PbFe12O19 (P63/mmc): calculated and measured properties

Band gap. Calculations give 0.92 eV with r2SCAN meta-GGA, 2.01 eV with mBJ, on the r²SCAN+U structure, 2.82 eV with HSE06 hybrid DFT, 1.29 eV with HLE17, on the r²SCAN+U structure, 3.11 eV with r²SCAN with its own U and V, on the r²SCAN+U structure, 1.39 eV with LAK, 3.58 eV with PBE0, 0.00 eV with DFT-LDA, 0.00 eV with GGA-PBEsol, 0.19 eV with RPBE, 3.60 eV with PBEsol+DMFT at 600 K, paramagnetic, on the r²SCAN+U structure, 0.00 eV with GGA-PBE, 1.88 eV with r²SCAN+U and 2.30 eV with r²SCANh, on the r²SCAN+U structure. Experiment gives 2.3 eV (n-type electrode).

Volume. Calculations give 10.51 Å³/atom with HSEsol, 10.66 Å³/atom with r²SCAN0, 10.71 Å³/atom with r²SCANh, 8.87 Å³/atom with DFT-LDA, 10.8 Å³/atom with HSE06 hybrid DFT, 10.88 Å³/atom with r²SCAN+U, 10.69 Å³/atom with r2SCAN meta-GGA, 9.23 Å³/atom with GGA-PBEsol, 10.6 Å³/atom with r²SCAN+rVV10, 11.2 Å³/atom with RPBE, 10.71 Å³/atom with r²SCAN+D4, 10.79 Å³/atom with PBE0, 11.22 Å³/atom with PBE+U and 10.75 Å³/atom with GGA-PBE. In the lab it is 10.44 Å³/atom (diffraction).

Net moment. Calculations give 0.625 μB/atom with r²SCAN+U, 0.624 μB/atom with BLYP, 0.625 μB/atom with r²SCAN+rVV10, 0.05 μB/atom with DFT-LDA, 0.625 μB/atom with PBE+U, 0.625 μB/atom with B3LYP, 0.625 μB/atom with PBE0, 0.625 μB/atom with r²SCANh, 0.625 μB/atom with r2SCAN meta-GGA, 0.562 μB/atom with GGA-PBEsol, 0.625 μB/atom with HSE06 hybrid DFT, 0.625 μB/atom with r²SCAN+D4, 0.625 μB/atom with r²SCAN0 and 0.624 μB/atom with GGA-PBE. Measurements give 0.625 μB (saturation moment per atom, magnetoplumbite, crystal-oriented sample, extrapolated to 0 K and infinite field), 0.581 μB (saturation moment per atom, M-type hexaferrite) and 0.613 μB (saturation moment per atom, M-type hexagonal ferrite, per formula unit, at 0 K).

Lattice constant c. Calculations give 23.33 Å with PBE+U, 23.27 Å with LAK, 23.11 Å with GGA-PBE, 21.88 Å with DFT-LDA, 21.41 Å with MS2, 22.97 Å with r²SCANh, 23.05 Å with HSE06 hybrid DFT, 23.3 Å with B3LYP, 23.43 Å with BLYP, 23.04 Å with PBE0, 22.98 Å with r2SCAN meta-GGA, 21.91 Å with GGA-PBEsol, 22.92 Å with r²SCAN+D4 and 23.38 Å with revPBE. Measurements give 23.02 Å (M-type hexagonal ferrite) and 23 Å (magnetoplumbite).

Lattice constant a. Calculations give 5.906 Å with r²SCAN+U, 5.863 Å with r2SCAN meta-GGA, 5.864 Å with GGA-PBE, 5.629 Å with MS2, 5.928 Å with LAK, 5.472 Å with DFT-LDA, 5.878 Å with r²SCAN+D4, 5.92 Å with revPBE, 5.581 Å with GGA-PBEsol, 5.883 Å with PBE0, 5.884 Å with HSE06 hybrid DFT, 5.865 Å with r²SCAN0, 5.929 Å with BLYP and 5.85 Å with r²SCAN+rVV10. In the lab it is 5.889 Å.